PET-OMat-S (machine-learned potential) run on rhombohedral Nb₂NiV₃ (R3̄m) finished: lowest zone-center optical phonon frequency (negative if imaginary) = 132.6 1/cm
vdW-DF2 run on MgSn2 (R-3m) finished: mean atomic volume = 32.2 Å³ per atom
PBEsol run on tetragonal La₂Zn (P4/mmm) finished: bulk modulus B0 = 37 GPa
SOGGA run on rhombohedral ordered Mg₀.₂Zn₀.₈S₀.₈Se₀.₂ (R3m), +3% (0001) biaxial strain, out-of-plane dimension fixed finished: calculated bandgap energy = 1.48 eV
HSE06 run on tetragonal In₃NaP₂Te₂ (P4̄m2), -2% equibiaxial strain in (001) finished: mean atomic volume = 30.7 Å³ per atom
PET-MAD-S 1.6 (machine-learned potential) run on monoclinic ordered BeSnP₁.₅Sb₀.₅ (C2) finished: arithmetic mean of the Voigt and Reuss shear moduli = 44.11 GPa, polycrystalline Young's modulus (Hill) = 108.7 GPa, Hill-averaged Poisson ratio = 0.232, polycrystalline longitudinal sound velocity = 5.302 km/s, polycrystalline transverse sound velocity = 3.131 km/s, Debye temperature from elastic constants = 370.3 K
r²SCAN run on ZnSiO3 (R3c) (remark: without LO-TO splitting) finished: highest phonon wavenumber at q = 0 (without LO–TO splitting) = 842 1/cm
optB88-vdW run on trigonal Se (P3121) (remark: doubtful: it relaxed to a cell whose proportions differ from the given one's by over 8%) finished: mean atomic volume = 26.9 Å³ per atom; vs observed: volume = 26.10 Å³/atom (diffraction)
PBEsol run on orthorhombic HfSc₂Se₄ (Cmmm) finished: mean atomic volume = 21.5 Å³ per atom
r²SCAN run on HgZn5Se6 (P3m1) (remark: without LO-TO splitting) finished: highest phonon wavenumber at q = 0 (without LO–TO splitting) = 241 1/cm
HSE06 run on tetragonal Al₃Ru₂ (I4/mmm), uniaxial strain ε = -1% along [100] finished: calculated bandgap energy = 0.00 eV
PET-OMat-S (machine-learned potential) run on orthorhombic ordered Ba₀.₅Sr₀.₅Zn₂ (Imm2) (remark: doubtful: it relaxed to a cell whose proportions differ from the given one's by over 8%) finished: mean atomic volume = 26.1 Å³ per atom
LDA run on tetragonal Ag₂Ca₃Mg (P4/mmm) finished: density of states within about 0.2 eV of the Fermi energy = 0.829 states/eV per atom
HSE06 run on MgBe3H4F4 (C2) finished: calculated bandgap energy = 7.27 eV
PBEsol run on triclinic ordered Hg₀.₂Zn₀.₈Te₀.₆S₀.₄ (P1) finished: formation energy from the elements = -0.46 eV per atom
r²SCAN run on monoclinic AuPd₂Sn₂ (C2/m) finished: calculated bandgap energy = 0.00 eV
PBEsol run on monoclinic ordered AuAlS₀.₅Se₁.₅ (C2) finished: static relative permittivity = 12.5
HSE06 run on Na2SrSnBr6 (R3) finished: formation energy from the elements = -1.66 eV per atom
PBEsol run on NiPdAg4 (Pmmm) finished: density of states within about 0.2 eV of the Fermi energy = 0.488 states/eV per atom, arithmetic mean of the Voigt and Reuss shear moduli = 43.99 GPa, polycrystalline Young's modulus (Hill) = 119.9 GPa, Hill-averaged Poisson ratio = 0.363, polycrystalline longitudinal sound velocity = 4.335 km/s, polycrystalline transverse sound velocity = 2.012 km/s
r2SCAN+D3(BJ) run on orthorhombic SnTe (Cmcm) (remark: without LO-TO splitting) finished: highest phonon wavenumber at q = 0 (without LO–TO splitting) = 205 1/cm
PET-OMAD-S (machine-learned potential) run on rhombohedral Al₂BGa₂Sb₅ (R3m) finished: formation energy from the elements = 0.08 eV per atom
HSE06 run on orthorhombic Ga₃N₂Sb (Cmc2₁) (remark: doubtful: it includes the strain energy of another functional's geometry) finished: mixing energy relative to GaN and GaSb in the P63mc structure = 324.9 meV atom⁻¹
HSE12s+SOC run on monoclinic ordered Pb₂ZnS₁.₅Se₁.₅ (C2/m) (remark: doubtful: the gap is so narrow that the bands may be crossed or inverted) finished: calculated min. direct gap = 0.971 eV
vdW-DF-cx run on tetragonal Ru₃Si₂Ta (P4/mmm) finished: mean atomic volume = 13.4 Å³ per atom